Simulation summary

CuNi (space group No. 187) / PBEsol (remark: doubtful) / net magnetic moment: 0.08 μB per atom
Cr2GeSe6Si (space group No. 146), two-dimensional (2D) nanosheet, 1L / rVV10 / electron affinity: 4.88 eV
W2MoSi6 (space group Fmmm), neutral Si vacancy (next to 1 Mo, 5 Si and 4 W), 27-atom cell, from the pure elements / PET-MAD-S 1.6 (machine-learned potential) / formation energy: 1.85 eV
TaC (space group F-43m), (110) surface, 13.6 Å film / r²SCAN / mean distance to the nearest neighbour: 2.054 Å / distance between the film's outermost nuclei: 12.01 Å / shortest distance between two atoms: 2.009 Å
Ru2Al3 (space group I4/mmm), (001) surface, 7.2 Å film / LDA (remark: doubtful: it includes the strain energy of another functional's geometry) / surface energy: 1.57 J/m²
Al2GaN3 (space group No. 156), neutral aluminum-on-gallium antisite defect, +2% biaxial strain in the (0001) plane (cubic {111}), 24-atom supercell / LDA / theoretical widest gap near the Fermi level: 2.827 eV / theoretical gap between filled and empty levels: 2.827 eV [experiment: Al2GaN3 (alloy, P63mc): band gap 4.87 eV (film, optical transmittance and reflectance)]
AlGaTe2, Pb substituting for Ga in a sheet, 20% Pb / r²SCAN (remark: doubtful) / ionization potential: 4.57 eV
Al2CS (space group No. 160) / LDA / hole mass (harmonic mean over directions): 0.501 m_e
cubic BaO3Ti (space group No. 221) / PBEsol / theoretical band gap: 1.77 eV [experiment: band gap 3.41 eV (thermal gap from high-temperature equilibrium conductivity (above 600 C), conductivity minimum vs PO2)]
PbWS4 (space group I41/a), (001) surface, 11.6 Å film / PBEsol / mean distance to the nearest neighbour: 2.312 Å / distance between the film's outermost nuclei: 10.26 Å / shortest distance between two atoms: 2.185 Å
CdO4Zn3 (space group No. 156), neutral vacancy on the oxygen sublattice (site 2 of 4), 32-site supercell, all Δμ = 0 relative to the elemental phases / MACE-MPA-0 (machine-learned potential) / formation energy: 4.34 eV
SrTe, thin (110)-oriented layer, ~9 Å thick, outermost Sr replaced by Pb / r²SCAN / ionization potential: 5.15 eV
Ta3SiGe5 (space group C2) / MACE-MPA-0 (machine-learned potential) / shear modulus (Hill average): 124.2 GPa / Young's modulus (Hill average): 307.1 GPa / highest zone-centre vibration of the computed cell: 324.5 cm⁻¹ / energy of mixing from TaSi2 and TaGe2 in the P6222 structure: 14.21 meV/atom
AlAsGa4P4 (space group No. 44) / PET-OMat-S (machine-learned potential) / formation energy: -0.43 eV per atom
PtNiSi2 (space group Pmc21), (010) surface, 17.6 Å film / PBEsol (remark: doubtful: it includes the strain energy of another functional's geometry) / surface energy: 2.32 J/m²
CdH2I3ORb (space group No. 9), oxygen-site nitrogen, site fraction 1/4 / LDA / net spin moment of the cell: 1 μB / largest spin moment on one atom: 0.772 μB
Pd (space group No. 225) / PBE / shear modulus (Hill average): 41.78 GPa / Young's modulus (Hill average): 115.8 GPa / elastic constant C11: 200.8 GPa / elastic constant C12: 154.2 GPa / elastic constant C44: 61.79 GPa / Drude plasma energy (mean over directions): 7.045 eV [experiment: shear modulus 48 GPa (fcc, 293 K), Young's modulus 117 GPa (cold worked), C11 222.13 GPa (single crystal, 293 K, ultrasonic), C12 173 GPa (single crystal, 298 K), C44 71.37 GPa (single crystal, 293 K, ultrasonic), plasma energy 6.5 eV (crystalline, Drude range up to 0.16 eV, damping 0.16 eV, optical)]
AgPdZn2 (space group No. 10) / PW91 / density of states within about 0.4 eV of the Fermi level: 0.282 states/eV per atom
Mg2Sb2Sr (space group No. 164), neutral strontium-on-magnesium antisite defect, cell size N_atoms = 30 / PBE / mean outward shift of the defect site's first shell of neighbours: 0.198 Å / largest shift of a host atom: 0.215 Å
MnP-type NiSi (space group Pnma), (001) surface, 11.1 Å film / vdW-DF-cx / work function: 4.58 eV [experiment: NiSi (Pnma): work function 4.82 eV]
GeSi2C2Sn (space group P3m1), (11-20) surface, 3.5 Å film / PBEsol / ionization potential: 4.75 eV
Se (space group No. 5) / r2SCAN+D3(BJ) / theoretical band gap: 1.11 eV [experiment: Se (hexagonal, P3121): band gap 1.74 eV (300 K)]
Co3Fe2Ni3 (space group No. 47), nickel-site manganese (site 3 of 3), dopant: Mn, 16.7% / r2SCAN+rVV10 / density of states within about 0.4 eV of the Fermi level: 0.682 states/eV per atom / spin polarisation near the Fermi level: -61.26 % / net spin moment of the cell: 29.17 μB / largest spin moment on one atom: 3.434 μB
CdCo2O24P6Sb2 (space group No. 148) / PBE+U / mean electron effective mass: 3.45 electron masses
BiSb3Se6 (space group No. 8) / RPBE+D3 / theoretical gap between filled and empty levels: 0.118 eV
Ba3O9Sn2Zr (space group No. 164), neutral vacancy on the barium sublattice (site 2 of 2), 45-site supercell, all Δμ = 0 relative to the elemental phases / LDA (remark: doubtful: it includes the strain energy of another functional's geometry) / formation energy: 9.38 eV
zinc-blende GaP (space group F-43m), (110) surface, 7.7 Å film / PBEsol / surface energy: 0.87 J/m² [experiment: surface energy 1.9 J/m² (zinc-blende, (110) face)]
GeSn(11-20) surface (space group No. 156), d_slab = 6.5 Å, hydrogen termination / PBEsol / theoretical band gap: 0.81 eV
SSeSn (space group No. 186), two-dimensional (2D) nanosheet, 2L / PBE+D3(BJ) / mean distance to the nearest neighbour: 2.642 Å / height between the outermost atoms: 9.065 Å / mean spacing of the layers: 5.985 Å
Cu3AgCl4 (space group P-43m) / LDA (remark: doubtful: the gap is so narrow that the bands may be inverted) / hole mass (harmonic mean over directions): 0.581 m_e
NiAsSe (space group P213), (001) surface, 5.9 Å film / r²SCAN / density of states within about 0.2 eV of the Fermi level: 0.794 states/eV per atom
Pt2Mo-type Ni2V(001) surface (space group No. 71), 15.0 Å thick layer / PW91 / density of states within about 0.2 eV of the Fermi level: 1.089 states/eV per atom